1. MgAg3Zn3, (0001) film, about 9 Å thick (on the ordered crystal's own axes), with Au for the outermost Ag: DFT-PBEsol density of electronic states g(E) within roughly 0.2 eV on either side of the Fermi level 0.382 states/eV per atom
2. K7NbAs4 in Pmn21: hybrid DFT (HSE06) unit-cell parameter a 10.30 Å, unit cell dimension b 9.183 Å, c-axis lattice parameter 8.378 Å [experiment: a = 10.192, b = 9.162, c = 8.306 Å (diffraction, on the paper's own axes)]
3. YZnPS, As substituting for S in a sheet, 1 in 8: r2SCAN+D3(BJ)-ATM (remark: doubtful) ionization energy 6.16 eV
4. orthorhombic ordered Mg0.75Hg0.25S in Pmn2_1, orthorhombic, Ag_Mg (site 2 of 2), 1-in-12 replacement: DFT (LDA) net spin magnetization integrated over the cell 1 μB, largest local spin magnetic moment μ_spin 0.193 μB
5. SrCa2Te3 in Immm, (001) surface, 13.6 Å film: vdW-DF3-opt2 ionization energy 4.60 eV
6. trigonal Cd2SnS2Se in P3m1, trigonal, (11-20)-oriented surface, 5.9 Å thick: PET-OMat-S (machine-learned potential) γ_surf 0.43 J/m^2
7. hexagonal Zr2Pt2GaAl in P-6m2, hexagonal: DFT (r2SCAN) unit-cell parameter a 4.456 Å, c-axis lattice parameter 6.027 Å
8. trigonal Sr3Ti2SnO9 in P-3m1, trigonal, neutral Ti_Sr (site 1 of 2), 30-atom simulation cell: DFT-PBEsol (remark: doubtful: the cell's symmetry or starting geometry may have kept it from a lower structure) average nearest-neighbor outward relaxation at the defect site -0.030 Å, max. displacement of host atoms 0.739 Å
9. Rb2Na2ThO4 in C2/m, Pb substituting for Na, 1 in 6: DFT-PBEsol net spin magnetization integrated over the cell 1 μB, largest local spin magnetic moment μ_spin 0.022 μB
10. tetragonal CrCo3 in I4/mmm, tetragonal: DFT-PBEsol (remark: doubtful) V/N 10.3 Å^3/atom
11. ScTiCo2 in Fm-3m, (110) surface, 4.3 Å film: DFT (r2SCAN) (remark: doubtful: it includes the strain energy of another functional's geometry) γ_surf 1.88 J/m^2
12. rhombohedral KOsF6 (potassium hexafluoroosmate(V)) in R-3, rhombohedral, (11-20)-oriented surface, 7.5 Å thick: optPBE-vdW (remark: doubtful: it includes the strain energy of another functional's geometry) γ_surf 0.22 J/m^2
13. orthorhombic Mn5Co3 in Cmmm, orthorhombic: DFT (r2SCAN) (remark: doubtful) density of electronic states g(E) within roughly 0.4 eV on either side of the Fermi level 0.979 states/eV per atom, spin polarization near E_F 17.63 %, largest local spin magnetic moment μ_spin 2.879 μB
14. Y5Ru2Ga in Fmmm, Ge substituting for Ga, 1 in 4: hybrid DFT (HSE06) density of electronic states g(E) within roughly 0.4 eV on either side of the Fermi level 0.613 states/eV per atom
15. orthorhombic Lu3In5 in Cmmm, orthorhombic: DFT (r2SCAN) unit-cell parameter a 9.051 Å, unit cell dimension b 9.225 Å, c-axis lattice parameter 4.645 Å, ρ_calc 9.411 g/cc, avg. NN distance r_NN 3.158 Å, average distance from Lu to its 12 nearest neighbors 3.257 Å
16. M-fergusonite lutetium orthoniobate, Fe_Nb, 1-in-4 replacement: DFT (r2SCAN) theoretical max. energy gap near E_F 1.441 eV, theoretical energy gap between occupied and unoccupied states 1.441 eV
17. rhombohedral SrIn2SnO6 in R-3, rhombohedral: r2SCAN+rVV10 V/N 15.4 Å^3/atom
18. orthorhombic MgVO3 in Cmcm, orthorhombic, Zn_V, 12.5% Zn substitution: PBEsol+U net spin magnetization integrated over the cell 5 μB, largest local spin magnetic moment μ_spin 1.045 μB
19. MgCd3S3Te in Cm, neutral Cd vacancy (site 5 of 6), 32-atom cell, from the pure elements: hybrid DFT (HSE06) (remark: doubtful: it includes the strain energy of another functional's geometry) formation enthalpy 4.20 eV
20. tetragonal WZnAl2 in I-4m2, tetragonal: DFT-PBEsol formation energy per atom -0.09 eV atom⁻¹
21. rhombohedral Na2UI6 in R-3, rhombohedral, atomically thin sheet, 2-layer slab: LDA+U largest local spin magnetic moment μ_spin 2.012 μB
22. cubic Pt7Al in Fm-3m, cubic, neutral V_Pt (next to 12 Pt), 32-atom simulation cell: DFT (r2SCAN) density of electronic states g(E) within roughly 0.4 eV on either side of the Fermi level 0.987 states/eV per atom
23. LiFeAl2O6 in C2/m, Ru substituting for Fe, 1 in 5: hybrid DFT (HSE06) (remark: not the ground state) theoretical max. energy gap near E_F 2.619 eV, theoretical energy gap between occupied and unoccupied states 2.619 eV, net spin magnetization integrated over the cell 15 μB, largest local spin magnetic moment μ_spin 2.855 μB
24. trigonal ordered Hf0.75Ti0.25Se2 in P-3m1, trigonal, P_Se (site 3 of 4), 1-in-24 replacement: HSE06+D3(BJ) substitution energy 1.89 eV